Computed values

With PET-OMAD-S (machine-learned potential), we obtain for Y₆InC₂Pb in P4/mmm, tetragonal a shear modulus (Hill average) of 66.16 GPa, a Young's modulus (Hill average) of 154.8 GPa, an elastic constant C11 of 177.2 GPa, an elastic constant C12 of 28.52 GPa, an elastic constant C13 of 28.63 GPa and an elastic constant C33 of 176.6 GPa. With PBEsol, we obtain for NaCO₂ in P2₁/c, monoclinic (-1% [010] uniaxial strain) (remark: without LO-TO splitting) a highest zone-center phonon frequency of 1642 cm-1. Experimentally, unstrained NaCO2 (P21/c) has a highest zone-centre phonon of 1643 cm⁻¹ (Raman microprobe). With MS2, we obtain for lanthanum yttrium ruthenium antimonide (LaYRu₄Sb₄) in C2/m, monoclinic a density of states within about 0.2 eV of the Fermi level of 0.427 states/eV per atom. With PBE, we obtain for KAs4O6Br in P6/mmm a formation energy of -1.30 eV/atom. With r2SCAN, we obtain for Cu₃NbSe₂S₂ in Cmm2, orthorhombic (biaxial ε_∥ = +1%, (001) plane) a lattice constant a of 7.840 Å, a lattice constant b of 8.090 Å, a lattice constant c of 5.553 Å, a density of 4.768 g/cm³, a mean distance to the nearest neighbour of 2.355 Å and a shortest distance from Se to its first shell of neighbours of 2.440 Å. With PBEsol, we obtain for C15 ScAl₂ in Fd-3m, cubic (under 6 GPa pressure) a lattice constant a of 7.386 Å, a density of 3.261 g/cm³, a mean distance to the nearest neighbour of 2.762 Å, a shortest distance from Al to its first shell of neighbours of 2.611 Å, a longest distance from Al to its first shell of neighbours of 2.611 Å and a change in volume of -5.610 %. In experiments on ScAl2 (Fd-3m) at ambient pressure, the density is 3.017 g/cm³ (X-ray density). In experiments on ScAl2 (MgCu2 type, Fd-3m) at ambient pressure, a = 7.579 Å. With PBEsol, we obtain for Si₅C₃ in P-43m, cubic (using the Ge₅C₃ cell parameters) a mean distance to the nearest neighbour of 2.080 Å and a mean distance from the Si site to its 4 nearest neighbours of 2.137 Å. Calculations on intermetallic PtCu₃Al₆ in Pm, monoclinic with PBEsol yield a calculated band gap of 0.00 eV. Calculations on ordered Mg₀.₂Zn₀.₈O in R3m, rhombohedral with PBE yield a volume of 12.4 Å³/atom. Calculations on Li₂AlPTe in P4/mmm, tetragonal with PBEsol (remark: without LO-TO splitting) yield a highest zone-center phonon frequency of 445 cm-1. Calculations on TiWS₃Se in P3m1, trigonal with PBE+D3(BJ) yield a density of states at the Fermi level of 0.331 states/eV per atom. Calculations on scandium lutetium oxide (ScLuO₃) in R-3c, rhombohedral with PBEsol yield a calculated smallest direct gap of 2.949 eV. Calculations on magnesium copper tin selenide (MgCu₂SnSe₄) in C2/m, monoclinic with PBEsol yield a density of states within about 0.2 eV of the Fermi level of 0.413 states/eV per atom. With PBEsol, we obtain for molybdenum platinum silicide (MoPtSi) in F-43m, cubic a formation energy of 0.06 eV/atom. Calculations on ordered Pb₃Hg₀.₅Zn₀.₅Se₄ in P2/m, monoclinic (biaxial ε_∥ = -1.2%, (001) plane) with PBE yield a calculated smallest direct gap of 0.648 eV. With LDA (VWN), we obtain for BN in P-6m2 (+3% biaxial strain in the (0001) plane) (remark: doubtful: the k-points may have missed a band edge, or a crossing of bands) a mean electron effective mass of 0.82 m_e. Calculations on ordered Sn₀.₅Ge₀.₅Se₀.₅Te₀.₅ in Pm, monoclinic with LDA (remark: doubtful: the gap is so narrow that the bands may be inverted) yield a mean electron effective mass of 0.19 m_e. Calculations on CuCdGaO3 in P3m1 (at 8 GPa) with r2SCAN yield a lattice constant a of 3.018 Å, a lattice constant c of 8.074 Å, a density of 7.654 g/cm³ and a mean distance to the nearest neighbour of 2.077 Å. Calculations on GeSe in P63mc with LDA yield an energy relative to the Pnma structure of 163.2 meV/atom. With PBEsol, we obtain for hafnium ruthenium molybdenum nitride (HfRuMoN₃) in I4mm, tetragonal (under 16 GPa pressure) a density of states within about 0.2 eV of the Fermi level of 0.645 states/eV per atom. With PBE+U, we obtain for europium bismuth sulfide (EuBi₂S₄) in Pnma, orthorhombic a lattice constant a of 12.41 Å, a lattice constant b of 4.057 Å and a lattice constant c of 14.72 Å. Calculations on ordered Ba₀.₅Sr₀.₅RuO₃ in P4/mmm, tetragonal (biaxial ε_∥ = -1.5%, (001) plane) with SevenNet-l3i5 (machine-learned potential) yield a volume of 12.8 Å³/atom. Calculations on intermetallic ZrTaAl₄ in Imma, orthorhombic (using the TiTaAl₄ cell parameters) with PBE yield a mean distance to the nearest neighbour of 2.736 Å and a mean distance from the Zr site to its 12 nearest neighbours of 2.881 Å. With PBE0@PBE, we obtain for CsTlP₂S₆ in Imm2, orthorhombic (biaxial ε_∥ = +1.2%, (100) plane) a calculated band gap of 3.54 eV.